anisotropic Eliashberg theory in PBEsol run on Pd2BaAs4 in I4/mmm finished: superconducting transition temperature from anisotropic Eliashberg theory = 1.7 K
r2SCAN meta-GGA run on LaB2N3 in Fdd2 finished: mean atomic volume = 12.8 Å³ per atom
r2SCAN meta-GGA run on RhBaSi in P213 finished: ρ = 6.09 g/cm³, cohesive energy per atom = 4.79 eV/atom, DOS at the Fermi level = 0.78 per eV per atom
HSE06 hybrid DFT run on potassium hexachlorohafnate(IV) (K2HfCl6) in P21/c finished: theoretical band gap = 5.67 eV
HSE06 hybrid DFT run on baria (BaO) in F-43m finished: enthalpy of formation = -2.50 eV/atom; vs experiment: BaO (Fm-3m): formation enthalpy = -548 kJ/mol (quoted experimental value)
r2SCAN meta-GGA run on Rb2SrMgI6 in Cmc21 finished: enthalpy of formation = -1.64 eV/atom
r2SCAN meta-GGA run on InSc2C in R-3m finished: ρ = 4.86 g/cm³, cohesive energy per atom = 5.20 eV/atom, DOS at the Fermi level = 0.275 per eV per atom
r2SCAN meta-GGA run on BeAuHf in P-62m finished: mean atomic volume = 16.1 Å³ per atom